Calculated properties

HSEsol run on Cd7 Mg8 Pb1 S8 Se8 in Cm, monoclinic finished: magnetic moment = 0.00 Bohr magnetons per atom
r²SCAN run on Mo1 Pb1 Ti2 in Fm-3m, cubic, (111) slab finished: γ_surf = 1.51 J/m2
HSE06 run on Ga1 O6 Sb1 Sr2 in I4/m, tetragonal finished: calculated smallest direct band-gap energy Eg,dir = 3.24 eV
HSE06 run on Ga1 O6 Sc3 in R-3, rhombohedral finished: calculated smallest direct band-gap energy Eg,dir = 6.37 eV
r²SCAN run on Fe1 Ga1 Mn1 in P6_3/mmc, hexagonal, (10-13) slab finished: workfunction = 4.18 eV
r²SCAN+U run on Cu1 Gd1 O8 W2 in P-1, triclinic finished: calculated Eg = 1.61 eV
r²SCAN+rVV10 run on magnesium hydrogen selenite in P2_1/c, monoclinic finished: B0 = 44 GPa
r²SCAN run on Zr4Al3C6 in P63/mmc, neutral C vacancy, C-rich finished: defect formation enthalpy ΔHf = 1.61 eV
HSE06 run on chalcopyrite ZnGeSb2 in I-42d finished: calculated Eg = 0.61 eV
r²SCAN+rVV10 run on ordered Sc2Te2.5Se0.5 in C2/m, monoclinic finished: formation energy per atom = -1.44 eV atom⁻¹
r²SCAN+rVV10 run on Rb2TaNiSe4 in C2/c finished: modulus of rigidity = 10 GPa, Young's modulus of elasticity = 25 GPa
HSE06 run on Ba2 O1 Te1 in P4/nmm, tetragonal finished: average volume per atom = 32.2 A^3/atom; vs observed: volume 31.49 Å³/atom (200 K, diffraction)